## CrMn4Ga in C2/m
DFT-r2SCAN results
cell volume per atom: 14.6 Å3/atom

## bonattite (CuSO<sub>4</sub>·3H<sub>2</sub>O)
r2SCAN+U+rVV10 results
cell volume per atom: 8.6 Å3/atom
measured: volume 8.83 Å³/atom (100 K, diffraction)

## Mg<sub>2</sub>Pd<sub>3</sub>Sn in P-3m1
DFT-r2SCAN results
cell volume per atom: 16.4 Å3/atom

## La6Rh3Pt in P21/m
DFT-r2SCAN results
cell volume per atom: 28.9 Å3/atom

## Mg<sub>5</sub>Ge<sub>2</sub>Bi<sub>2</sub> in Cmce
DFT-r2SCAN results
cell volume per atom: 22.8 Å3/atom

## Y<sub>2</sub>MgGa in P4/mmm
DFT-r2SCAN results
cell volume per atom: 24.9 Å3/atom

## Li<sub>5</sub>SiN<sub>3</sub> in C2/c
DFT-r2SCAN results
cell volume per atom: 8.5 Å3/atom

## NbPd5Zn4 in P4/mmm
DFT-r2SCAN results
cell volume per atom: 14.4 Å3/atom

## C<sub>38</sub>H<sub>34</sub>N<sub>6</sub> in P-1
r2SCAN+rVV10 results
cell volume per atom: 9.2 Å3/atom

## AcMnTeO6 in Cc
r2SCAN+U results
cell volume per atom: 14.2 Å3/atom

## Sc6NiIn2 in P-62m
DFT-r2SCAN results
cell volume per atom: 22.2 Å3/atom

## KCaCuCl<sub>4</sub> in P2<sub>1</sub>/m
r2SCAN+rVV10 results
cell volume per atom: 24.3 Å3/atom

## Ce<sub>2</sub>CuIn<sub>8</sub> in P4/mmm
DFT-r2SCAN results
cell volume per atom: 24.7 Å3/atom

## Na<sub>3</sub>Y<sub>2</sub>PuS<sub>6</sub> in C2/m
DFT-r2SCAN results
cell volume per atom: 23.1 Å3/atom

## TiNiRuRh in Pmmm
DFT-r2SCAN results
cell volume per atom: 13.1 Å3/atom

## Sr<sub>8</sub>Sb<sub>5</sub>Te in I-4
r2SCAN+rVV10 results
cell volume per atom: 35.1 Å3/atom